First-principles data

WC gives B2 ZrRu in Pm-3m a V/N of 17.0 Å^3/atom. In the lab, it shows a volume of 17.21 Å³/atom (diffraction). r²SCAN gives F6 Na1 P1 in Fm-3m (+1.5% isotropic strain within the (001) plane) (remark: doubtful) a V/N of 14.7 Å^3/atom. Measurements on unstrained F6 Na1 P1 (Fm-3m) find a volume of 13.79 Å³/atom (diffraction). LDA predicts that Mg1 Se2 Zn1 in P3m1 has a V/N of 23.4 Å^3/atom. LDA predicts that LiI in Fm-3m has a V/N of 24.7 Å^3/atom. In the lab, LiI (Fm-3m) shows a volume of 27.00 Å³/atom (diffraction). PBE gives Ge1 Hf3 in Pm-3n a V/N of 20.2 Å^3/atom. PBEsol predicts that Si2 Ta1 Ti1 in P4/mmm has a V/N of 14.7 Å^3/atom. MACE-MPA-0+D3(BJ) (machine-learned potential) predicts that rock-salt CaS in Fm-3m (-1% uniaxial strain along [001]) has a V/N of 22.3 Å^3/atom. Measurements on unstrained CaS (Fm-3m) find a volume of 23.03 Å³/atom (diffraction). PBEsol predicts that L12 ScGa3 in Pm-3m has a V/N of 16.6 Å^3/atom. In the lab, it shows a volume of 17.17 Å³/atom (diffraction).